MACE-MPA-0 (machine-learned potential) gives PbSn$_2$La in P4/mmm, No. 123 an incompressibility of 53 GPa.
optB88-vdW gives tetragonal HfH$_2$ a DOS near E$_F$ (about ±0.4 eV) of 0.205 states/eV per atom.
PET-OMAD-S+D3(BJ) (machine-learned potential) gives zinc-blende InSb an incompressibility of 37 GPa. Experiment gives it a bulk modulus of 47 GPa (zincblende).
GGA-PBE predicts that Va$_{O}^{0}$ (site 22 of 24) in Ti$_5$La$_4$Te$_3$O$_{24}$ in P1, No. 1 (36 atoms per supercell, pure elements as reference) has a formation enthalpy of 2.01 eV.
LDA gives C54 TiGe$_2$(001) surface (film thickness 6.6 Å) (remark: doubtful: it includes the strain energy of another functional's geometry) a surface energy γ of 1.95 J/m2.
PET-OMat-S (machine-learned potential) gives the (110) surface of AlSb in Cmcm (16.7 Å film) a surface energy γ of 0.31 J/m2.
MACE-MPA-0 (machine-learned potential) predicts that La$_{Ba}$ in cotunnite-type BaH$_2$ (on 1 of 8 sublattice sites) has a substitutional energy of 0.20 eV.
rev-vdW-DF2 predicts that a free-standing 2D crystal of ZnGeSb$_2$ in P$\bar{4}$m2, No. 115 (1L nanosheet) (remark: doubtful) has a cleavage energy E$_{cl}$ of 0.56 J/m2.
r²SCAN predicts that SnCuAg$_2$ in Pmn2$_1$, No. 31 has a cell volume per atom of 17.3 A^3/atom.
LDA predicts that TaMoC2 in P-6m2 has a DOS near E$_F$ (about ±0.4 eV) of 0.477 states/eV per atom.
optB88-vdW gives Au$_{Ni}$ (site 1 of 2) in Ni$_3$CoSi$_8$ in Cmmm, No. 65 (on 1 of 6 sublattice sites) a substitutional energy of 2.45 eV.
PET-OMAD-S (machine-learned potential) predicts that ordered MgGe$_{0.5}$Si$_{0.5}$N$_2$ in Pc, No. 7 has a modulus of rigidity (Hill average) of 92.26 GPa and an E$_{Hill}$ of 232.6 GPa.
r²SCAN gives ordered Hf$_{0.5}$Zr$_{0.25}$Ti$_{0.25}$N(010) surface in C2/m, No. 12 (film thickness 6.3 Å) a surface energy γ of 2.90 J/m2.
GGA-PBEsol predicts that a free-standing 2D crystal of Al$_3$BN$_4$ has a CBM depth below vacuum of 2.46 eV.
GGA-PBE predicts that Ta(001) surface in Im$\bar{3}$m, No. 229 (film thickness 10.0 Å) has a surface energy γ of 2.50 J/m2. As measured, Ta (bcc, Im-3m) has a mean surface energy of 2.9 J/m² (value for 0 K).
r²SCAN gives 4H-C(0001) surface (16.5-Å-thick slab passivated with hydrogen) an ionization potential (IP) of 3.30 eV.
r²SCAN predicts that Li2TaNbO6 in R3 has a modulus of rigidity (Hill average) of 79.39 GPa, an E$_{Hill}$ of 196.5 GPa, an elastic stiffness c11 of 222.6 GPa, an elastic stiffness c12 of 58.90 GPa, an elastic stiffness c13 of 76.38 GPa and an elastic stiffness c33 of 262.3 GPa.
GGA-PBE gives Mg$_{Al}$ in AlScO$_3$ in R3c, No. 161 (on 1 of 8 sublattice sites) a substitutional energy of 3.18 eV.
r²SCAN gives a neutral B vacancy (site 1 of 2) in Ta3V3B4 in P2/m (30-atom cell) a largest displacement of a host atom of 0.124 Å.
PBE+D3(BJ) predicts that Rb2CdI3Cl in Immm has an electron band mass of 0.43 m₀.
PET-OMat-S (machine-learned potential) gives Ge$_5$C$_3$ in Cm, No. 8 a modulus of rigidity (Hill average) of 65.11 GPa and an E$_{Hill}$ of 162.3 GPa.
revTPSS predicts that ZnSr$_2$TeO$_6$ in Fm$\bar{3}$m, No. 225 has a theoretical electronic band gap of 1.39 eV. Experiment gives ZnSr2TeO6 (C2/m) a band gap of 4.14 eV (powder, 298 K, diffuse reflectance).
GGA-PBEsol predicts that B$_{C}$ in Ti$_2$CN in R$\bar{3}$m, No. 166 (on 1 of 7 sublattice sites) has a substitutional energy of 0.97 eV.
BLYP predicts that hexagonal diamond Si(10$\bar{1}$0) surface in P6$_3$/mmc, No. 194 (10.0-Å-thick slab passivated with hydrogen) has an ionization potential (IP) of 4.45 eV.
GGA-PBE predicts that ordered MgAl$_{1.5}$In$_{0.5}$S$_4$ in R$\bar{3}$m, No. 166 has a cell volume per atom of 20.1 A^3/atom.
HSE06@PBE gives InCl(001) surface in Cmcm, No. 63 (film thickness 15.8 Å) a CBM depth below vacuum of 3.16 eV.
LDA gives TiNi$_2$O$_4$ in Fd$\bar{3}$m, No. 227 (remark: doubtful: it includes the strain energy of another functional's geometry) a formation energy from the elements of -1.88 eV per atom.
PET-MAD-S 1.6 (machine-learned potential) gives the (10-11) surface of alpha-Zr in P63/mmc (9.9 Å film) a surface energy γ of 1.77 J/m2. In the lab, Zr (α (hcp), P63/mmc) shows a mean surface energy of 1.9 J/m².
r²SCAN predicts that Ga$_{Si}$ (site 4 of 9) in ordered Ge$_{0.5}$Si$_{4.5}$C$_2$ in Cm, No. 8 (on 1 of 18 sublattice sites) has an a of 15.24 Å, a b-axis lattice constant of 3.327 Å, a unit-cell parameter c of 8.538 Å, a mean shortest interatomic distance from the doping site of 1.984 Å and a per-atom volume change ΔV/V$_0$ of -0.043 %.
HSE06@PBE predicts that ordered In$_{0.5}$Al$_{0.5}$P$_{0.5}$As$_{0.5}$(11$\bar{2}$0) surface in R3m, No. 160 (film thickness 4.1 Å) has an ionization potential (IP) of 5.99 eV.
SevenNet-l3i5+D3(BJ) (machine-learned potential) predicts that Va$_{Si}^{0}$ in HfSiC$_2$ in R3m, No. 160 (28 atoms per supercell, pure elements as reference) has a formation enthalpy of 5.88 eV.
GGA-PBEsol gives half-Heusler FeTaSb(110) surface in F$\bar{4}$3m, No. 216 (film thickness 6.2 Å) a work function of 4.28 eV.